Simulation summary

## Ba2TiTaO6 (P4/mmm), -3% biaxial strain in the (110) plane
r2SCAN results
density of states N(E) averaged over approximately EF ± 0.2 eV: 0.214 states/eV per atom

## InAgTe2 (P-421m)
revTPSS results
remark: doubtful
density of states N(E) averaged over approximately EF ± 0.2 eV: 0.198 states/eV per atom

## cubic perovskite SrNbO3 (Pm-3m), -3% uniaxial strain along [001]
PBEsol results
density of states N(E) averaged over approximately EF ± 0.2 eV: 0.228 states/eV per atom
energy difference ΔE with respect to the unstrained lattice: 13.99 meV/atom
uniaxial stress σ (positive in tension): -11.81 GPa

## α-W
PBEsol results
density of states N(E) averaged over approximately EF ± 0.2 eV: 0.450 states/eV per atom
Fermi velocity averaged over the Fermi surface: 8.221 10⁵ m/s
Hill-averaged shear modulus GH: 157.3 GPa
Young's modulus (Voigt–Reuss–Hill average): 406.8 GPa
C11: 547.7 GPa
C12: 216.9 GPa
experiment: shear modulus 148 GPa (polycrystal, 293 K), Young's modulus 400 GPa (wire), C11 501 GPa (bcc, single crystal, 298 K), C12 198 GPa (cubic, single crystal, 293 K)

## Ta2InC (P63/mmc)
PBE results
density of states N(E) averaged over approximately EF ± 0.2 eV: 0.425 states/eV per atom

## NaCl-type ScAs, under biaxial strain of +2% in the (001) plane
LDA results
density of states N(E) averaged over approximately EF ± 0.2 eV: 0.139 states/eV per atom
energy difference ΔE with respect to the unstrained lattice: 11.17 meV/atom
average in-plane stress (σxx + σyy)/2 (tensile > 0): 4.530 GPa

## B20 MnSi
TPSS results
density of states N(E) averaged over approximately EF ± 0.2 eV: 0.528 states/eV per atom
spin polarization near EF: -63.73 %
maximum atom-resolved spin moment: 1.031 μ_B
experiment: ordered moment 0.4 μB (cubic B20, for Mn, 0 K)

## CoFe2Ni (Cmmm)
revPBE results
density of states N(E) averaged over approximately EF ± 0.2 eV: 0.899 states/eV per atom
Fermi velocity averaged over the Fermi surface: 2.982 10⁵ m/s
spin polarization near EF: -60.03 %
maximum atom-resolved spin moment: 2.670 μ_B

## LaAuAl3 (I4mm), under an applied pressure of 3 GPa
PW91 results
density of states N(E) averaged over approximately EF ± 0.2 eV: 0.251 states/eV per atom

## LiPb (Fd-3m)
optB86b-vdW results
density of states N(E) averaged over approximately EF ± 0.2 eV: 0.436 states/eV per atom
Fermi velocity averaged over the Fermi surface: 6.254 10⁵ m/s

## V3C2F (P-4m2)
PBE results
density of states N(E) averaged over approximately EF ± 0.2 eV: 0.838 states/eV per atom
spin polarization near EF: 18.53 %
maximum atom-resolved spin moment: 0.654 μ_B

## MnFe2CoB2 (Cm), under biaxial strain of -0.8% in the (001) plane
PBE results
density of states N(E) averaged over approximately EF ± 0.2 eV: 0.721 states/eV per atom
spin polarization near EF: -8.47 %
maximum atom-resolved spin moment: 1.853 μ_B
energy difference ΔE with respect to the unstrained lattice: 1.707 meV/atom
average in-plane stress (σxx + σyy)/2 (tensile > 0): -4.032 GPa